Calculated properties

When α-NbO$_{2}$ (-1% (001) biaxial strain) is calculated with MACE-MPA-0 (machine-learned potential), the volume is 12 Å³ per atom. In the lab, unstrained NbO2 (I41/a) shows a volume of 11.59 Å³/atom (diffraction).
We ran GGA-PBEsol on the Zr-W-Ni compound Zr$_{2}$W$_{3}$Ni (#5) (P = 8 GPa) and found that its density of states within about 0.2 eV of the Fermi level is 0.983 states/eV per atom.
We ran SCAN on In$_{3}$AlNAs$_{3}$ (#156) (using the Ga$_{3}$AlNAs$_{3}$ cell parameters) and found that its density of states within about 0.2 eV of the Fermi level is 0.064 states/eV per atom.
When Al$_{2}$GeS (#122) is calculated with r²SCAN, the hole mass (harmonic mean over directions) is 0.553 m_e and the median energy of the optical transitions is 4.276 eV.